Simulation summary

A neutral As-on-Se antisite (site 1 of 2) in Y4SbAsSe2 in P2/m (32-atom cell) was studied in r2SCAN meta-GGA, where its average outward displacement of the defect's nearest neighbors equals -0.079 Å and its max. displacement of host atoms equals 0.090 Å.
Within DFT (PBEsol), monoclinic W2SiN in P2 is found to have a density of states within about 0.4 eV of the Fermi energy of 0.400 states/eV per atom, an arithmetic mean of the Voigt and Reuss shear moduli of 91.25 GPa, a VRH-averaged elastic modulus E of 246.8 GPa, a ν (Hill average) of 0.352, a polycrystalline longitudinal sound velocity of 5.460 km/s and a polycrystalline transverse sound velocity of 2.609 km/s.
A slab cut parallel to the (010) plane of Li2PbO3 (lithium metaplumbate) (about 14 Å thick, with tin in place of the outermost lead) was studied in HSE06 hybrid DFT, where its calculated smallest direct gap equals 2.488 eV.
W substituting for Au in beta-Ti3Au in Pm-3n (1 in 8) was studied in PBEsol+DMFT, where its max. long-lived d moment (PM state) equals 0.246 μ_B and its largest instantaneous d-shell moment m_inst equals 1.669 μ_B.
The (11-20) surface of BaTiH4 in R-3m (5.2 Å film) was studied in r2SCAN meta-GGA, where its work function equals 1.7 eV.
Within HISS, tetragonal intermetallic HfTi2Ga2(100) surface in P4/mbm (d_slab = 10.8 Å) (remark: doubtful: it includes the strain energy of another functional's geometry) is found to have a surface energy γ of 2.3 J/m2.
Within SCAN0, the neutral N self-interstitial in cubic NaBa4B3N6 in Im-3m (supercell of 28 atoms) is found to have a calculated occupied-unoccupied gap of 3.179 eV, a net spin magnetization integrated over the cell of 1 μ_B and a largest atomic spin magnetic moment of 0.358 μ_B.
Within HSE06 hybrid DFT, the (10-10) surface of LaRhSn in P-62m (12.8 Å film) is found to have a calculated E_gap of 0.0 eV. Measurements on bulk LaRhSn (P-62m) find a band gap of 0 eV (a metal, no gap).
Within r2SCAN meta-GGA, the (110) surface of Y2RhPd in Fm-3m (4.8 Å film) is found to have a mean nearest-neighbour (NN) spacing of 2.741 Å, a slab thickness between the outermost nuclei of 2.551 Å and a minimum distance between any two atoms of 2.710 Å.
Within r2SCAN meta-GGA, Si substituting for Ga (site 4 of 5) in Ga5Al3N5P3 in P3m1 (1 in 15) is found to have an a-axis length of 3.404 Å, a c of 22.56 Å, a doped-site bond distance d_avg, averaged over the 4 nearest neighbours of 2.066 Å and a relative change in mean atomic volume of 0.173 %.
Within HSEsol+SOC, monoclinic intermetallic Sr2AuCu(010) surface in P2_1/m (d_slab = 6.7 Å) is found to have a work function of 2.8 eV.
Heusler HfNi2Ga(110) surface (d_slab = 4.2 Å) was studied in DFT (PBEsol), where its density of states within about 0.2 eV of the Fermi energy equals 0.934 states/eV per atom.
A neutral vacancy on the Ru sublattice in rhombohedral SrRuO3 (SRO) in R-3c (supercell of 30 atoms) was studied in HSE06 hybrid DFT, where its density of states within about 0.4 eV of the Fermi energy equals 0.067 states/eV per atom, its electron spin polarization in an energy window around EF equals -90.14 %, its net spin magnetization integrated over the cell equals 14 μ_B and its largest atomic spin magnetic moment equals 1.664 μ_B.
A neutral vacancy on the Si sublattice (site 4 of 7) in triclinic ordered Si0.5Ge0.5 in P1 (Ge-rich limit, 28-atom supercell) was studied in DFT-LDA (remark: doubtful: it includes the strain energy of another functional's geometry), where its defect formation energy equals 2.9 eV.
Within r2SCAN meta-GGA, tetragonal TiNi2Si3 (titanium nickel silicide) in I4/mmm is found to have an a-axis length of 3.710 Å and a c of 23.17 Å.
A (110)-oriented surface of orthorhombic TiVO4 (titanium vanadium oxide) in Pmc2_1 (d_slab = 10.4 Å) was studied in HSE06 hybrid DFT, where its calculated E_gap equals 2.3 eV.
Within DFT (PBEsol), a neutral As-on-In antisite (site 1 of 3) in In5Al2As7 in I-4m2 (28-atom cell, from the pure elements) is found to have a defect formation energy of 1.6 eV.
Within r2SCAN meta-GGA, triclinic Zn3Cd3S4Se2 in P1 is found to have a CBM effective mass of 0.15 m0.
Within r2SCAN meta-GGA, a neutral Pt antisite on the Ag site (next to 8 Ag and 4 Pt) in monoclinic intermetallic Pt7Ag5 in P2/m (Pt-rich limit, 24-atom supercell) is found to have a defect formation energy of 0.2 eV.
Within HSE12, monoclinic InAl2Sb3 (indium aluminum antimonide) in C2 is found to have a calculated smallest direct gap of 1.788 eV.
A Hf-for-vanadium substitution in m-lanthanum vanadate (1/4 substitution) was studied in r2SCAN meta-GGA, where its net spin magnetization integrated over the cell equals 1 μ_B and its largest atomic spin magnetic moment equals 0.664 μ_B.
Within HSE06 hybrid DFT, a neutral Mg antisite on the Ag site in tetragonal MgAg2GeTe4 in I-42m (supercell of 32 atoms) is found to have a calculated occupied-unoccupied gap of 0.000 eV.
Within HISS, CaAgF3 in R3c (remark: doubtful) is found to have a direction-averaged hole mass mh (harmonic mean) of 6.730 m0.
A P-for-Bi substitution in rhombohedral GeBi2Te4 in R-3m (1/8 substitution) was studied in rVV10, where its substitution energy equals 1.1 eV.